Ir2InGa [P4/mmm, no. 123] by DFT-r2SCAN -> computed band gap 0.0 eV
CsZnPuSe3 [Cmcm] by r2SCAN+rVV10 -> computed band gap 0.6 eV
C6H4Cl2N2O2 [P21/c] by DFT-HSE06 -> computed band gap 2.5 eV
Rb2Li3Cl5 [Immm] by DFT-HSE06 -> computed band gap 6.0 eV
C15H18ClNO [P-1, no. 2] by r2SCAN+rVV10 -> computed band gap 4.0 eV
PbTe [P63/mmc] by DFT-HSE06 -> computed band gap 0.4 eV [lab value: PbTe (phase not stated): band gap = 0.32 eV (300 K, conduction band minimum at L)]
Rb2CdCr2O8·2H2O [P-1, no. 2] by DFT-r2SCAN -> computed band gap 3.0 eV
La3PdGa5O14 [P321, no. 150] by DFT-HSE06 -> computed band gap 3.6 eV
BaNb4O6 [P4/mmm, no. 123] by DFT-HSE06 -> computed band gap 0.0 eV
C10H24Cl4CuN4S2 [P-1] by DFT-HSE06 -> computed band gap 3.0 eV
Zr3Cu4Si4 [Immm] by DFT-r2SCAN -> computed band gap 0.0 eV
AgBiO3 (silver bismuthate) [C2/m, no. 12] by DFT-r2SCAN -> computed band gap 0.0 eV [lab value: AgBiO3 (R-3): optical gap = 0.8 eV (diffuse reflectance)]
Cs4TlBr5 [I4, no. 79] by r2SCAN+rVV10 -> computed band gap 4.2 eV
HfVTe4 [C2/m, no. 12] by DFT-HSE06 -> computed band gap 0.0 eV
KLiS2O7 [P-1, no. 2] by DFT-HSE06 -> computed band gap 7.8 eV
Cs2AgF5 [P4/mmm, no. 123] by DFT-r2SCAN -> computed band gap 0.0 eV
SrCaMgP2 [Cmc21] by DFT-HSE06 -> computed band gap 1.8 eV
RbCeTiS4 [P21/m] by DFT-HSE06 -> computed band gap 3.1 eV
MgCoSi2O6 orthopyroxene by DFT-HSE06 -> computed band gap 4.9 eV
MgCo5(P2O7)4 [P-1] by r2SCAN+U -> computed band gap 0.2 eV
Y2MnCo3Ge4 [P-4m2] by DFT-r2SCAN -> computed band gap 0.0 eV
Y4C2SeS [P-6m2, no. 187] by DFT-HSE06 -> computed band gap 0.6 eV
Ca2Zn2In3 [Cmcm, no. 63] by DFT-r2SCAN -> computed band gap 0.0 eV
Mg3Ni2In [Fd-3m, no. 227] by DFT-r2SCAN -> computed band gap 0.0 eV
AuNbF10 [P-1, no. 2] by DFT-HSE06 -> computed band gap 3.9 eV
Ca2Sb2O7 [Imma] by DFT-HSE06 -> computed band gap 3.8 eV [lab value: band gap = 3.6 eV (powder)]
KAmBr3 [Cmcm] by DFT-HSE06 -> computed band gap 2.1 eV
double perovskite barium magnesium tungstate [Fm-3m, no. 225] by DFT-HSE06 -> computed band gap 4.3 eV
BaFeRuP2 [I-4m2, no. 119] by DFT-HSE06 -> computed band gap 0.0 eV
Hg3AsSe4Br [P63mc] by DFT-HSE06 -> computed band gap 1.9 eV [lab value: optical gap = 2.1 eV (taken as an indirect gap, at an unstated temperature, from a Tauc plot of absorption, on a single crystal)]
CaCd2Sb2 [P-3m1, no. 164] by DFT-HSE06 -> computed band gap 0.8 eV
Cu(HSO4)2 (copper(II) hydrogen sulfate) [P21/c, no. 14] by DFT-HSE06 -> computed band gap 4.1 eV